Calculated properties

NbAlO4 (space group Cmmm) was studied in HSE, where its theoretical E_g equals 2.9 eV. Within HSE, B2 PdMn (space group Pm-3m) (biaxially strained by +2.4% in the (001) plane, cell otherwise fixed) (remark: not the ground state) is found to have a theoretical E_g of 0.0 eV. As measured, unstrained PdMn (P4/mmm) has a band gap of 0 eV (metallic, no gap). ordered In0.6Ga0.4P0.4Sb0.6 (space group C2) (ε_biax = -1.6% in the (010) plane) was studied in HISS, where its atomic volume equals 28 Å³ per atom. Within PBEsol+D3(BJ), Al2Se3 (space group Cc) (ε_biax = -2% in the (001) plane) is found to have an atomic volume of 23 Å³ per atom. Measurements on unstrained Al2Se3 (Cc) find a volume of 24.63 Å³/atom (diffraction). HgAg2SiSe3Te (space group Cm) (ε_biax = -0.75% in the (001) plane) was studied in HSE, where its atomic volume equals 27 Å³ per atom. Within GGA-PBEsol, ZnAu5Sr (space group I-4m2) is found to have a room-temperature resistivity of 25 μΩ-cm. Within HSEsol, MgHfPd2 (space group P4/mmm) is found to have an electronic DOS in a window of about ±0.2 eV centered on the Fermi energy of 0.408 states/eV per atom and a Fermi-surface average of v_F of 7.878 10⁵ m/s. Pt3RhHf2 (space group P4mm) was studied in HISS, where its lowest q = 0 optical phonon frequency ν_opt (minus sign if imaginary) equals 64.92 cm^-1.